DFT results

compound; symmetry; case; method; remark; result; experiment
In2Sr; -; (10-10)-cut slab, approximately 9 Å thick; DFT-PBE; -; theoretical band gap 0.00 eV; -
Ti2ZrHfO8; Pm, no. 6; antimony-on-titanium substitution (site 2 of 2), sublattice concentration 1/4; DFT-PBEsol; -; "lattice constant a 6.079 Å; lattice constant b 3.878 Å; lattice constant c 9.551 Å; mean distance from the doped site to its 5 nearest neighbours 2.056 Å; change in volume per atom 0.867 %"; -
PbGeSSe; Pmn21; (100) surface, 8.0 Å film; hybrid DFT (HSE06); -; theoretical band gap 1.42 eV; -
SnAl2Cd3O8; Cm, no. 8; neutral cadmium monovacancy (site 2 of 3), 28-atom cell, chemical potentials of the pure elements; DFT (r2SCAN); doubtful: it includes the strain energy of another functional's geometry; formation energy 5.91 eV; -
MnCaSi; P4/nmm, no. 129; -; DFT-PBE; -; volume 20.0 Å³ per atom; volume = 20.81 Å³/atom (diffraction)
2H delafossite GaCuO2; -; fluorine-on-oxygen substitution, sublattice concentration 1/16; DFT-PBEsol; -; "lattice constant a 2.987 Å; lattice constant c 11.53 Å; mean distance from the doped site to its 4 nearest neighbours 2.090 Å; change in volume per atom 2.183 %"; -
zinc-blende BP; F-43m, no. 216; -; PET-OMAD-S+D3(BJ) (machine-learned potential); -; formation energy -0.46 eV per atom; formation enthalpy = -27.6 kcal/mol, or -0.598 eV/atom (cubic, 298 K)
Sb2S2Te; Cm, no. 8; -; DFT (LDA); -; volume 25.7 Å³ per atom; -
Cd8Au5; I-43m, no. 217; neutral cadmium monovacancy (11-fold site), 26-atom cell, Au-rich growth conditions; MACE-MPA-0 (machine-learned potential); -; formation energy -0.16 eV; -
ordered Sn1.5Ge0.5C; I-4m2, no. 119; neutral tin monovacancy (2-fold site), 30 atoms/cell; DFT (r2SCAN); -; density of states within about 0.4 eV of the Fermi level 0.214 states/eV per atom; -
layered MoLiO2; R-3m, no. 166; (11-20) surface plane, 6.9 Å thick layer; revPBE; -; work function 3.17 eV; -
Zr2HfTiO8; Immm; -; DFT-PBEsol; -; formation energy -3.42 eV per atom; -